* Hf6InN [R-3], (11-20) surface, 12.6 Å film: DFT-HSE06 calculated band gap 0.0 eV
* Pd8Cu intermetallic, (110)-oriented slab, approximately 12 Å thick, {100} in cubic notation, with gold replacing the outermost palladium: DFT-HSE06 calculated band gap 0.0 eV
* NaTe (sodium telluride) [Pbam]: vdW-DF-cx (remark: doubtful: the gap is so narrow that the bands may be crossed or inverted) calculated band gap 0.1 eV
* Cu5Al intermetallic [P-62m], (10-10) slab, d_slab = 15.3 Å: vdW-DF3-opt2 calculated band gap 0.0 eV
* NiYb, (010) film, about 10 Å thick, with Pt for the outermost Ni: DFT-r2SCAN (remark: 4f levels left out) calculated band gap 0.0 eV
* Sc2Hf2Zr intermetallic [R-3m], (10-11) slab, d_slab = 8.2 Å: HISS calculated band gap 0.0 eV
* Ca3Al2Si2 (calcium aluminum silicide) [Immm], (1 0 0) slab, d_slab = 10.2 Å: DFT-PBEsol calculated band gap 0.0 eV
* SrSnS2F [P4/nmm]: DFT-HSE06 calculated band gap 0.0 eV
* Y4Ga2O (yttrium gallium oxide) [I4/mmm], (1 0 0) slab, d_slab = 11.2 Å: HISS+SOC calculated band gap 0.0 eV
* CsRu2P2 (cesium ruthenium phosphide) [I4/mmm]: PBEsol+DMFT calculated band gap 0.0 eV
* Nb6WPd [I4/mmm], (100) surface, 6.9 Å film: DFT-PBEsol calculated band gap 0.0 eV
* CsHO [Pnma], (100) surface, 11.0 Å film: DFT-PBEsol calculated band gap 2.8 eV
* Au2AgZn4 intermetallic [R-3m], (10-11) slab, d_slab = 3.7 Å: DFT-HSE06 calculated band gap 0.0 eV
* YScZnIn intermetallic [P4_2/mmc]: HISS calculated band gap 0.0 eV
* TiRh3 intermetallic [Pm-3m], (1 1 1) slab, d_slab = 8.8 Å: DFT-HSE06 calculated band gap 0.0 eV [measured: bulk TiRh3 (Pm-3m): band gap = 0 eV (a metal, no gap)]
* ZrSeHI [R3m], 2D sheet, 2 layers thick: HSE06+D3(BJ) calculated band gap 1.0 eV
* BaPd2Ge [R-3m]: DFT-PBEsol calculated band gap 0.0 eV
* Cu2HfSeS2 [P2_1/m]: B1WC calculated band gap 1.5 eV
* CsCuF3 (cesium copper fluoride) [I4/mcm], (1 0 0) slab, d_slab = 9.7 Å: DFT-r2SCAN calculated band gap 0.0 eV
* Ni8N (nickel nitride) [Fm-3m]: PBEsol+DMFT calculated band gap 0.0 eV
* CaRuO3 (calcium ruthenium oxide) [Pnma], (0 0 1) slab, d_slab = 5.3 Å: DFT-HSE06 (remark: doubtful) calculated band gap 0.8 eV [measured: bulk CaRuO3 (Pnma): band gap = 0 eV (a metal, no gap)]
* TiNi2Si6 (titanium nickel silicide) [P-3m1], (10-10) slab, d_slab = 12.8 Å: DFT-HSE06 calculated band gap 0.0 eV
* MnNi4Ge [C2/m], (100) surface, 11.2 Å film: HSEsol calculated band gap 0.0 eV
* HfTiMnRh intermetallic, (110)-oriented slab, ~9 Å thick, outermost Mn replaced by Co: HISS calculated band gap 0.0 eV
* AgCl [R3m], (11-20) surface, 6.3 Å film: DFT-r2SCAN calculated band gap 2.3 eV [measured: bulk AgCl (Fm-3m): band gap = 3.2 eV (indirect)]
* LaYCu4O8 (lanthanum yttrium copper oxide) [I-4]: optPBE-vdW calculated band gap 0.0 eV
* CoPt5 [P-62m], (10-10) surface, 8.2 Å film: HISS calculated band gap 0.0 eV
* SiSbTe3 [R-3]: HSE06+D3(BJ) calculated band gap 0.8 eV [measured: band gap = 0.6 eV (powder, optical absorption edge)]
* BaAg3Sb2 [C2/m], (110) surface, 13.2 Å film: HISS calculated band gap 0.0 eV
* Mg3HfAu4 intermetallic [P4/mmm], (1 1 0) slab, d_slab = 6.9 Å: DFT-r2SCAN calculated band gap 0.0 eV
* Sc2Y2As2BiSb [Pm]: DFT-HSE06 calculated band gap 0.0 eV
* AuAg8 intermetallic [I4/mmm], (1 0 0) slab, d_slab = 12.9 Å: DFT-HSE06 calculated band gap 0.0 eV